DFT (PBEsol) run on NbInC2 [P3m1], P3m1 ordered phase, 12% dissimilar pairs finished: N(E) within ~0.4 eV of EF = 0.444 states/eV per atom, energy relative to the ordered P63mc structure = 45.68 meV per atom
DFT (PBE) run on ordered Ge0.75Si0.25O2 [P2/m], +2% equibiaxial strain in (100), other strain components zero finished: harmonic average of the effective mass of holes over crystal directions = 1.464 m₀, strain energy per atom = 12.63 meV per atom, mean in-plane stress (negative in compression) = 10.77 GPa
DFT (PBEsol) run on ordered Si0.5Ge0.5 [P-3m1], +1.2% (0001) biaxial strain finished: minimum optical phonon frequency ω_min at the Γ point (imaginary modes negative) = 47.39 cm⁻¹
MACE-MPA-0 (machine-learned potential) run on ordered In0.5GaAl0.5O3 [R3] finished: elastic stiffness constant C44 = 74.02 GPa
DFT (PBE) run on ordered Ge0.25Si0.75O2 [P321], P321 ordered phase, 12% dissimilar pairs finished: atomic volume = 17 Å³ per atom
r2SCAN meta-GGA run on Bi3TiAl2O9 [P4/mmm], at 8 GPa finished: N(E) within ~0.4 eV of EF = 0.182 states/eV per atom
DFT (PBEsol) run on NiCoW2 [Fm-3m], at 6 GPa finished: atomic volume = 13 Å³ per atom
LAK run on BiPb [P-6m2] finished: N(E) within ~0.2 eV of EF = 0.628 states/eV per atom, mean magnitude of the group velocity on the Fermi surface = 9.960 10⁵ m/s
rev-vdW-DF2 run on CrSe2 [P-3m1], +3% (0001) biaxial strain finished: N(E) within ~0.2 eV of EF = 0.605 states/eV per atom, mean magnitude of the group velocity on the Fermi surface = 3.774 10⁵ m/s, spin polarization near the Fermi level = 65.42 %, largest on-site spin moment = 2.553 μ_B, strain energy per atom = 12.90 meV per atom, mean in-plane stress (negative in compression) = 3.360 GPa
DFT-LDA run on ZrCl3 [P6_3/mcm], -2.4% (10-10) biaxial strain finished: atomic volume = 23 Å³ per atom; vs observed: unstrained ZrCl3 (C2/m): volume 40.84 Å³/atom (diffraction)
DFT-LDA run on Ag6InSn [P4/mmm], +2% biaxial strain in the (001) plane finished: a = 5.902 angstrom, unit-cell edge length c = 4.010 angstrom, density = 10.47 g cm⁻³, ⟨dNN⟩ = 2.887 angstrom, shortest Sn–X distance (X in the first shell) = 2.907 angstrom, maximum first-shell bond length around tin = 2.951 angstrom
DFT (PBEsol) run on GaP [R-3m], -1% (11-20) biaxial strain (remark: doubtful) finished: orientationally averaged electronic relative permittivity εr,∞ = 12.51, static refractive index n(0) averaged over directions = 3.537; vs observed: unstrained GaP (F-43m): refractive index 3.3 (300 K); unstrained GaP (cubic, F-43m): electronic permittivity 9.11
GW (G0W0@PBE) run on CaTiO2S [P4/mmm] finished: calculated direct gap Eg,dir = 2.345 eV
DFT (PBE) run on ordered NbW0.5Mo0.5 [P2/m], -3.6% (100) biaxial strain finished: N(E) within ~0.2 eV of EF = 0.576 states/eV per atom, mean magnitude of the group velocity on the Fermi surface = 6.836 10⁵ m/s
DFT-LDA run on HfSiO4 [I-4m2], +0.75% (001) biaxial strain finished: minimum optical phonon frequency ω_min at the Γ point (imaginary modes negative) = 160.8 cm⁻¹, orientationally averaged electronic relative permittivity εr,∞ = 3.884, static refractive index n(0) averaged over directions = 1.971, optical birefringence (extraordinary minus ordinary) = 0.035; vs observed: unstrained HfSiO4 (phase not stated): electronic permittivity 3.8
PET-OMat-S (machine-learned potential) run on ordered Ge0.75Sn0.25 [P2/m] finished: minimum optical phonon frequency ω_min at the Γ point (imaginary modes negative) = 37.47 cm⁻¹
EAM (force field) run on NiCo2Fe3 [Cmmm], -1% uniaxial strain parallel to [010] (remark: doubtful: it relaxed to a cell whose proportions differ from the given one's by over 8%) finished: atomic volume = 11 Å³ per atom
DFT (PBEsol) run on WZ AlAs finished: elastic Debye temperature θD = 374.6 K; vs observed: AlAs (sphalerite, F-43m): Debye temperature 417 K
DFT-LDA run on clausthalite (PbSe), +3% uniaxial strain parallel to [110] finished: minimum optical phonon frequency ω_min at the Γ point (imaginary modes negative) = 30.13 cm⁻¹
MACE-MPA-0 (machine-learned potential) run on InAgNi2Sb [P3m1] finished: elastic stiffness constant C44 = 40.08 GPa, Poisson's ratio (Hill) = 0.309, polycrystalline longitudinal sound velocity = 4.054 km/s, isotropic aggregate VS = 2.133 km/s, elastic Debye temperature θD = 273.3 K
MACE-MPA-0 (machine-learned potential) run on SrInGe [Pnma], +2% uniaxial strain along [100] finished: strain energy per atom = 1.657 meV per atom, tension-positive uniaxial stress = 0.941 GPa
GFN1-xTB (tight binding) run on alpha-Si3N4 [P31c] finished: harmonic average of the effective mass of holes over crystal directions = 2.416 m₀
r²SCAN+rVV10 run on NbBiPb2O6 [Pmm2] finished: atomic volume = 17 Å³ per atom
DFT (PBE) run on Sr2Ag2AsBi [P-6m2] finished: E_form = -0.7 eV/atom
DFT (PBEsol) run on NiFeMn2 [P4/mmm], -2.25% (100) biaxial strain finished: unit-cell edge length c = 5.469 angstrom, density = 8.420 g cm⁻³, ⟨dNN⟩ = 2.424 angstrom, shortest Ni–X distance (X in the first shell) = 2.452 angstrom, maximum first-shell bond length around nickel = 2.452 angstrom, strain component in the direction normal to (100) = 3.091 %
PBE+D3(BJ) run on ordered Cd0.5Zn0.5Se [P3m1], +0.5% uniaxial strain parallel to [0001] finished: atomic volume = 26 Å³ per atom
revPBE run on ZnNa2SiO4 [Pc], +1.2% (001) biaxial strain finished: CBM effective mass = 0.43 m₀
rev-vdW-DF2 run on WSnSe4 [P2/m] (remark: doubtful) finished: a = 5.798 angstrom
PET-OMat-S (machine-learned potential) run on AuNiY2Mg [Cmmm] finished: incompressibility = 69 GPa
PBE+D3(BJ) run on Mo2Se3Te [Imm2], +0.75% biaxial strain in the (010) plane finished: strain energy per atom = 1.322 meV per atom, mean in-plane stress (negative in compression) = 1.456 GPa
PET-MAD-S 1.6 (machine-learned potential) run on AlAg2Ir2As [P4mm] finished: minimum optical phonon frequency ω_min at the Γ point (imaginary modes negative) = 52.24 cm⁻¹
LAK run on V2RbO5 [Pmmn] (remark: doubtful: it includes the strain energy of another functional's geometry) finished: E_form = -2.7 eV/atom